When CsCl-type MgPd is calculated with DFT-r2SCAN, the bulk modulus is 104 GPa.

We ran DFT-PBEsol on cubic YHg (space group #221) and found that its bulk modulus is 75 GPa.

In the lab, ZnS (P63mc) at ambient pressure shows a bulk modulus of 76 GPa (single crystal). When wurtzite zinc sulfide (space group #186) (at 5 GPa) is calculated with DFT-PBEsol, the bulk modulus is 100 GPa.

Experiment gives SnS2 (P-3m1) a bulk modulus of 29 GPa (berndtite, single crystal, linear P-V fit to 5 GPa, static compression). When 2H-tin disulfide is calculated with PBE+D3(BJ), the bulk modulus is 36 GPa.

When ZnO (Fm-3m) is measured, the bulk modulus is 194 GPa (powder, 300 K, high-pressure X-ray diffraction). We ran DFT (LDA) on rock-salt zinc oxide and found that its bulk modulus is 209 GPa.

Measurements on CdS (wurtzite, P63mc) find a bulk modulus of 62.6 GPa. We ran DFT-PBEsol on orthorhombic cadmium sulfide (CdS) (space group #36) and found that its bulk modulus is 62 GPa.

We ran PET-OMAD-S (machine-learned potential) on tetragonal ordered CaTe0.5S0.5 (space group #123) and found that its bulk modulus is 47 GPa.

When CaCS3 (space group R-3c) is calculated with DFT-PBEsol, the bulk modulus is 39 GPa.

Experiment gives Mo (bcc, Im-3m) at ambient pressure a bulk modulus of 263 GPa (polycrystal). We ran PET-OMAD-S (machine-learned potential) on body-centered cubic molybdenum (at 5 GPa) and found that its bulk modulus is 278 GPa.

We ran DFT-PBEsol on tetragonal ordered AlAs0.5Sb0.5 (space group #115) (+0.75% biaxial strain in the (001) plane) and found that its bulk modulus is 60 GPa.

Experimentally, Rb (Im-3m) has a bulk modulus of 3.06 GPa. We ran AM05 on cubic rubidium (Rb) (space group #229) and found that its bulk modulus is 3 GPa.

Experiment gives Nb (Im-3m) a bulk modulus of 170.2 GPa (298 K, isothermal). We ran DFT-PBEsol on cubic niobium (Nb) (space group #229) and found that its bulk modulus is 185 GPa.

We ran DFT-PBEsol on tetragonal YGaN2 (space group #115) (+0.75% biaxial strain in the (110) plane) and found that its bulk modulus is 135 GPa.

When cubic Sr3PbSe4 (space group #221) is calculated with DFT-PBEsol, the bulk modulus is 47 GPa.

When cubic ordered Ba0.25Sr0.75F2 (space group #221) is calculated with DFT-PBEsol, the bulk modulus is 70 GPa.

When GePbC2 (space group P-4m2) is calculated with DFT-PBEsol, the bulk modulus is 136 GPa.